Calculated properties

GFN1-xTB (tight binding) run on zinc-blende aluminum arsenide, pressure: 1 GPa finished: volume = 21 Å3/atom; vs experiment: AlAs (F-43m) at ambient pressure: volume = 22.67 Å³/atom (diffraction)
PET-OMAD-S (machine-learned potential) run on Ge1 Si1 V1 in I4mm finished: volume = 13 Å3/atom
PBEsol run on sphalerite zinc selenide finished: volume = 22 Å3/atom; vs experiment: volume = 22.55 Å³/atom (diffraction)
TPSS run on Be2 Mg1 N2 in P-3m1, -0.5% axial strain in the [0001] direction finished: volume = 8 Å3/atom; vs experiment: unstrained Be2 Mg1 N2 (P-3m1): volume = 7.70 Å³/atom (diffraction)
PET-OMAD-S (machine-learned potential) run on antifluorite magnesium germanide in Fm-3m finished: volume = 21 Å3/atom
PBEsol run on BN in F-43m, at 5 GPa finished: volume = 6 Å3/atom; vs experiment: BN (F-43m) at ambient pressure: volume = 5.91 Å³/atom (diffraction)
PET-OMat-S (machine-learned potential) run on Ag1 Ni2 Sn1 in Fm-3m finished: volume = 15 Å3/atom
PBEsol run on fcc lithium finished: volume = 20 Å3/atom; vs experiment: volume = 21.35 Å³/atom (diffraction)
LDA run on omega-phase titanium, +0.5% axial strain in the [1-100] direction finished: volume = 16 Å3/atom; vs experiment: unstrained Ti (P63/mmc): volume = 17.66 Å³/atom (diffraction)
r2SCAN run on NiAs-type zirconium monotelluride finished: volume = 24 Å3/atom; vs experiment: volume = 22.49 Å³/atom (diffraction)
PET-OMAD-S (machine-learned potential) run on löllingite (iron diarsenide), pressure: 10 GPa finished: volume = 14 Å3/atom; vs experiment: FeAs2 (Pnnm) at ambient pressure: volume = 15.23 Å³/atom (diffraction)
PBE run on C1 Hf1 N1 Ti1 in P4/mmm finished: volume = 11 Å3/atom
SCAN run on C1 Na1 O1 P1 in R3m finished: volume = 20 Å3/atom
LDA+SOC run on MgCdSe2 in P3m1 finished: volume = 26 Å3/atom
PBE run on Ca1 Pb3 in Pm-3m finished: volume = 31 Å3/atom; vs experiment: volume = 29.25 Å³/atom (diffraction)
PBEsol run on Cs1 K2 La3 S6 in C2/m finished: volume = 30 Å3/atom
PBE run on chalcopyrite silver gallium telluride finished: volume = 32 Å3/atom; vs experiment: volume = 29.51 Å³/atom (diffraction)
r2SCAN+D3(BJ) run on 2H-tin disulfide in P-3m1 finished: volume = 23 Å3/atom
PBEsol run on In1 W1 in Pm-3m finished: volume = 18 Å3/atom
PBEsol run on B1 Ga1 P2 in P-4m2 finished: volume = 15 Å3/atom
r2SCAN run on tetragonal zirconium dihydride, -1.2% axial strain in the [100] direction finished: volume = 9 Å3/atom; vs experiment: unstrained ZrH2 (I4/mmm): volume = 9.09 Å³/atom (diffraction)
MACE-MPA-0 (machine-learned potential) run on TiNbCAs in P4/mmm finished: volume = 14 Å3/atom
LDA run on Cd3 Pd2 in P-3m1 finished: volume = 18 Å3/atom
PET-OMAD-S (machine-learned potential) run on defect chalcopyrite zinc thiogallate finished: volume = 20 Å3/atom